Calculated properties

formula & space group & case & functional & result & experiment \\
\hline
GeSb2S4 & I-4m2 & - & vdW-DF3-opt1 & ΔHf -0.29 eV per atom & - \\
rhombohedral silver rubidium tin oxide (AgRbSn2O3) & R-3m & - & PBEsol & harmonic average of the effective mass of holes over crystal directions 0.200 m_e; median energy of optical transitions 3.481 eV & - \\
VCuGa2 & P4/mmm & - & PBEsol & lowest zone-center optical phonon frequency (negative if imaginary) 150.3 cm^-1 & - \\
beta-InSe & P63/mmc & +2% uniaxial strain along [0001], other dimensions held & evGW@r2SCAN & calculated energy band gap 1.69 eV & InSe (P63/mmc): band gap 1.34 eV (as the energy of the lowest free exciton, at 17 K, by optical absorption, on a single crystal) \\